First-principles data

Calculations on LaIrSbO₆ (P-31m) with optB88-vdW yield a total magnetic moment per atom of 0.11 μ_B/atom. With r2SCAN, we obtain for Pd2AlSn (P21/c) (-1.6% uniaxial strain along [001]) an electronic DOS in a window of about ±0.4 eV centered on the Fermi energy of 0.260 states/eV per atom, a total energy per atom referenced to zero strain of 1.550 meV atom⁻¹ and a uniaxial stress σ (positive in tension) of -1.766 GPa. With PBEsol, we obtain for SrSnS₃ (Cmcm) (remark: doubtful: the gap is so narrow that the bands may be inverted) a hole effective mass mh* harmonically averaged over directions of 0.340 m0. Calculations on iridium (Ir) (-3% biaxial strain in the (110) plane) with GFN1-xTB (tight binding) yield a volume per atom of 14.8 Å3/atom. In experiments on unstrained Ir (Fm-3m), the volume is 14.15 Å³/atom (diffraction). With PBEsol, we obtain for Cu3AgCd2Si2O4Te4 (C2) an enthalpy of formation of -0.66 eV per atom. With PET-OMat-S (machine-learned potential), we obtain for WCu₃ (Immm) a bulk modulus B0 of 190 GPa. Calculations on Cd₂HfZrN₄ (P2/m) (on the lattice of Mg2HfZrN4) with r2SCAN (remark: doubtful) yield a hole effective mass mh* harmonically averaged over directions of 0.582 m0. Calculations on ordered GeSe₀.₇₅Te₀.₂₅ (Pm) with r²SCAN+rVV10 yield a calculated electronic band gap of 0.76 eV.